Calculated properties

We ran PBEsol on L12 FePd$_3$ [Pm$\bar{3}$m] and found that its average DOS within approximately ±0.2 eV of the Fermi level is 0.915 states/eV per atom, its spin polarization around the Fermi energy is -49.36 %, its polycrystalline shear modulus in the Voigt-Reuss-Hill approximation is 76.75 GPa, its aggregate Young's modulus Y (VRH) is 204.1 GPa, its C11 is 262.5 GPa and its C12 is 168.1 GPa. In experiments on it, the C11 is 206 GPa (L12 ordered (Cu3Au type), 80 K).